Calculated properties

r2SCAN run on Mg₂GeSiN₄ (I4̄) finished: conduction-band effective mass = 0.35 m₀
r2SCAN+D3(BJ) run on C₄₆H₅₄Si₂ (P1̄), at 2 gigapascals finished: calculated direct band gap = 1.395 eV
r2SCAN+SOC run on Ag₄Co₃IrTe₈ (R3̄m) finished: N(E) within ~0.4 eV of E_F = 0.301 states/eV per atom
HSE06+D3 run on C₁₀H₄Cl₂N₄Te₄ (P2₁/c) finished: calculated direct band gap = 1.631 eV, hole eff. mass (directional harmonic avg.) = 1.631 m₀
r2SCAN run on AgPtAu6 (I4/mmm), +2.25% biaxial strain in the (110) plane, other dimensions held finished: mean nearest-neighbour (NN) spacing = 2.904 Å, shortest Ag nearest-neighbour distance = 2.894 Å, first-shell Ag bond distance (max.) = 3.004 Å
MACE-MPA-0 (machine-learned potential) run on V₂Ru (P3̄m1) finished: bulk modulus K = 246 GPa
HSE06 run on C₁₄H₁₄NiO₁₆ (P1̄) finished: maximum local spin moment = 1.763 μ_B
HSE06 run on Fr₉Bi₂Sb (Immm) finished: calculated direct band gap = 0.461 eV
HSE06 run on LaY₃Hf₄O₁₄ (R3̄m), -1.5% equibiaxial strain in (0001), other strain components zero (remark: doubtful: two programs disagree under PBEsol) finished: E(ε) − E(0) = 9.013 meV/atom
GAM run on Ge₇Se₆Te (C2/m), at 6 gigapascals finished: cell volume per atom = 23 Å^3/atom
r2SCAN+D3(BJ)-ATM run on NiAs-type titanium monotelluride (P6₃/mmc), at 4.5 gigapascals finished: cell volume per atom = 20 Å^3/atom [observed: TiTe (P63/mmc) at ambient pressure: volume = 20.34 Å³/atom (diffraction)]
PBEsol run on FeIn12 (Im-3) finished: N(E) within ~0.4 eV of E_F = 0.525 states/eV per atom, near-E_F spin polarization = -19.83 %, maximum local spin moment = 2.441 μ_B
vdW-DF3-opt1 run on C₄H₆N₂Te₂Ge (Pmmn), at 1 gigapascals finished: calculated band gap = 2.2 eV
r2SCAN run on TaNbRh₆ (P4/mmm), (001) in-plane biaxial strain of -3% finished: out-of-plane strain normal to (001) = 2.737 %
PBEsol run on La₂Mn₁₇ (R3̄m) (remark: doubtful) finished: enthalpy of formation = 0.1 eV/atom
HSE06 run on RhSn₄ (P3₁21), (112̄0) in-plane biaxial strain of -1% finished: N(E) within ~0.4 eV of E_F = 0.239 states/eV per atom, E(ε) − E(0) = 2.314 meV/atom, avg. in-plane stress (+ = tension) = -1.569 GPa
SevenNet-l3i5 (machine-learned potential) run on In₂Al₄As₅P (P3m1) finished: cell volume per atom = 25 Å^3/atom
PBEsol+DMFT run on TiW4 (I4/m) finished: calculated band gap = 0.0 eV
PBEsol run on BaCoBi₂ (Cmcm), FM ordering finished: magnetic moment per atom = 0.1 μB per atom
r2SCAN run on 1T-palladium diselenide, +2% uniaxial deformation along [11̄00], cell otherwise fixed finished: 589 nm reflectivity = 64.09 %, index of refraction n for 589 nm light = 3.279, extinction coefficient at 589 nm = 4.268, index of refraction n for 193 nm light = 1.475, extinction coefficient at 193 nm = 0.678
HSE06 run on LuZrSi₂ (Amm2) finished: bulk modulus K = 124 GPa
r2SCAN run on CaTa₂Sb₂O₁₁ (Cm) finished: density = 5.693 g/cm3, mean nearest-neighbour (NN) spacing = 1.902 Å, a = 9.247 Å, length of lattice vector b = 5.890 Å, unit cell dimension c = 9.169 Å, lattice parameter β (conventional cell) = 106.3 degrees
HSE12 run on Ag₃AuIn₈ (Ibam) (remark: doubtful: it includes the strain energy of another functional's geometry) finished: energy per atom referenced to the P422 atomic arrangement = -1.248 meV/atom
MS2 run on Mn₂Ge (P6₃/mmc) finished: magnetic moment per atom = 1.2 μB per atom